Task: estimate the r2SCAN result for TaAl [Cmmm].
Answer: bulk modulus K 168 GPa

Q: What does PBEsol give for hexagonal CrAs [P6_3/mmc, no. 194]?
A: The magnetic moment is 1.22 μB/atom.
In the lab, CrAs (zincblende, F-43m) shows a saturation moment per atom of 1.5 μB (film, 300 K, epitaxial on GaAs(001), field in plane, SQUID magnetometry).

Q: What does LDA give for Ag3BO3 [R32] (-2.4% uniaxial strain along [0001])?
A: The strain energy Es is 1.606 meV per atom and the applied uniaxial stress (σ > 0 for tension) is -1.797 GPa.

Task: estimate the PBE result for γ-Nb4N3.
Answer: electronic density of states near the Fermi level (within about 0.2 eV) 0.404 states/eV per atom

Task: estimate the HSE06 result for trigonal Hg3Se2Te [P3m1, no. 156].
Answer: calculated Eg 0.00 eV

Task: estimate the PBEsol result for orthorhombic SrCaSi [Pnma, no. 62] ((001) biaxial strain, ε = +1%).
Answer: electron band mass 0.23 m0

Task: estimate the PBEsol result for cubic CuGa2O4 [Fd-3m, no. 227] (using the MnGa2O4 cell parameters) (remark: doubtful).
Answer: electronic density of states near the Fermi level (within about 0.4 eV) 0.493 states/eV per atom

Task: estimate the PW91 result for a sheet of SnPbSSe (+0.75% biaxial strain in its plane) (remark: doubtful).
Answer: VBM depth below vacuum 4.71 eV

Task: estimate the PBE result for CuAu-ordered GaAlAs2 [P-4m2] (+2% biaxial strain in the (001) plane, other dimensions held).
Answer: average nearest-neighbor distance 2.516 Å, shortest Ga nearest-neighbour distance 2.526 Å and d_max from Ga to its first coordination shell 2.526 Å

Q: What does PBE give for tetragonal MnCu2As [I4_1/amd, no. 141]?
A: The mean atomic volume is 13.8 Å^3/atom.

Task: estimate the PBEsol result for ZrTaW2Si8 [C222] (-3% uniaxial strain along [100], other dimensions held).
Answer: average nearest-neighbor distance 2.525 Å, shortest Ta nearest-neighbour distance 2.550 Å and d_max from Ta to its first coordination shell 3.208 Å

Q: What does r2SCAN+rVV10 give for Ir?
A: The mean atomic volume is 14.2 Å^3/atom.
In the lab, it shows a volume of 14.15 Å³/atom (diffraction).